Simulation summary

Compound & Symmetry & Case & Method & Result & observed \\
\hline
triclinic Ca$_{3}$Al$_{2}$TiSi$_{3}$O$_{13}$F$_{2}$ & P$\bar{1}$ & - & HSE06 & net magnetic moment 0.00 μB per atom & - \\
cubic Ca$_{2}$Pd$_{6}$C & Fm$\bar{3}$m & - & r2SCAN & formation energy -0.48 eV per atom & - \\
monoclinic CoNiSi & C2/m & - & r2SCAN & shear modulus 71 GPa; Young's modulus 191 GPa & - \\
hexagonal Rh$_{3}$InBi$_{2}$ & P$\bar{6}$m2 & - & rev-vdW-DF2 & formation energy -0.13 eV per atom & - \\
hexagonal LiC$_{6}$ & P6$_{3}$/mmc & - & r2SCAN & density 2.22 g/cm³; energy above competing phases 5 meV/atom; cohesive energy 6.78 eV/atom; states at Fermi level 0.16 per eV per atom & - \\
β-silver aluminum oxide & - & - & r2SCAN+rVV10 & bulk modulus 125 GPa & - \\
orthorhombic beryllium diphosphide & Pna2$_{1}$ & carriers: electrons & PBEsol, with HSE06's band energies & electron mobility from full matrix elements, along the best axis 660 cm²/(V s); weighted electron mobility, the mobility times the density-of-states mass to the power 3/2 680 cm²/(V s); momentum relaxation time of electrons 140 fs; size of the Seebeck coefficient with 10¹⁸ electrons per cm³, by that model 430 μV/K; acoustic phonons' share of the electrons' resistance, to the nearest 5% 5 %; electrons' density-of-states mass on HSE06's bands 1.12 mₑ & - \\
hexagonal TlBi$_{2}$ & P6/mmm & - & anisotropic Eliashberg theory in PBEsol & superconducting temperature by anisotropic Eliashberg theory 4.7 K & superconducting temperature = 6.2 K (by resistivity, magnetisation and heat capacity, on a polycrystal) \\
LiScPb & F-43m & - & HSE06 & formation energy -0.35 eV per atom & - \\
L10 NiPt & P4/mmm & - & r2SCAN & density 16.06 g/cm³; energy above competing phases -14 meV/atom; cohesive energy 5.27 eV/atom; states at Fermi level 1.00 per eV per atom & - \\
orthorhombic BaCr$_{2}$O$_{4}$ & Pmmn & - & r2SCAN+U & free path beyond which half of the heat is carried at 600 K by the Boltzmann equation in r2SCAN+U 10.3 nm; share of the heat-carrying phonons' scattering that is by four-phonon collisions at 600 K by the Boltzmann equation in r2SCAN+U 7.5 % & - \\
orthorhombic Li$_{2}$NiIr$_{2}$Zn & Amm2 & - & r2SCAN & bulk modulus 154 GPa & - \\
rhombohedral ScBeCF & R$\bar{3}$m & - & rev-vdW-DF2 & volume 10.5 Å³ per atom & - \\
BiTaO4 & P-1 & - & r2SCAN+rVV10 & largest acousto-optic figure of merit for longitudinal sound 26.60 10⁻¹⁵ s³/kg; largest Brillouin figure n⁷p²/ρv 563.9 10⁻⁹ m² s/kg; change of the mean refractive index with pressure 7.10 10⁻³ per GPa; largest stress-optic coefficient 19 per TPa & - \\
monoclinic La$_{4}$LuBiV$_{6}$O$_{24}$ & C2 & temperature: 300 & HSE06 & lattice thermal conductivity in its best direction at 300 K by the Boltzmann equation in HSE06 1.79 W/(m K); mean lattice thermal conductivity with one isotope of each element at 300 K by the Boltzmann equation in HSE06 1.49 W/(m K); share of the heat-carrying phonons' scattering that is by four-phonon collisions at 300 K by the Boltzmann equation in HSE06 10.0 %; free path beyond which half of the heat is carried at 300 K by the Boltzmann equation in HSE06 6.2 nm; lattice thermal conductivity along a at 300 K by the Boltzmann equation in HSE06 1.79 W/(m K); lattice thermal conductivity along b at 300 K by the Boltzmann equation in HSE06 1.29 W/(m K) & - \\
Mg2NiO3 & Immm & temperature: 300, grain: 20 & Boltzmann equation in PET-OMat, on a structure that the potential relaxed and DFT didn't & mean lattice thermal conductivity in grains of 20 nm at 300 K by the Boltzmann equation in a learned potential 8.05 W/(m K) & - \\
B1 zinc(II) oxide & - & - & Boltzmann equation in r2SCAN & ratio of the best direction's lattice thermal conductivity to the worst's at 300 K by the Boltzmann equation in r2SCAN 1.00; lattice thermal conductivity in its worst direction at 300 K by the Boltzmann equation in r2SCAN 10.27 W/(m K); mean width of the phonons, as a share of their frequency, in r2SCAN at 300 K 6.2 %; mean lattice thermal conductivity at 300 K by the Boltzmann equation in r2SCAN 10.27 W/(m K) & ZnO (P63mc): thermal conductivity = 60 W/(m K) (ceramic, 298 K, 0.5% porosity) \\
cubic KAuGe & P2$_{1}$3 & - & r2SCAN & density 6.26 g/cm³; energy above competing phases 46 meV/atom; cohesive energy 3.01 eV/atom; states at Fermi level 0.193 per eV per atom & - \\
cubic Ba$_{4}$ZnGa$_{12}$Ge$_{4}$P$_{6}$ & I$\bar{4}$3m & - & r2SCAN & density 5.41 g/cm³; energy above competing phases 28 meV/atom; cohesive energy 3.50 eV/atom & - \\
cubic NbWTc$_{2}$(100) slab & Fm$\bar{3}$m & - & r2SCAN & work function 3.51 eV & - \\
tetragonal Ti$_{3}$TaN$_{4}$ & I4/mmm & - & r2SCAN & formation energy -1.74 eV per atom & - \\
orthorhombic IrTeSe & Pnma & - & r2SCAN+rVV10 & shear modulus 54 GPa; Young's modulus 139 GPa & - \\
tetragonal beryllium silicon nitride & P$\bar{4}$m2 & - & an optimally tuned hybrid & computed band gap 5.54 eV & - \\
GaZn2AsS2 & Cmc2_1 & - & r2SCAN & density 4.54 g/cm³; energy above competing phases 60 meV/atom; cohesive energy 3.17 eV/atom & - \\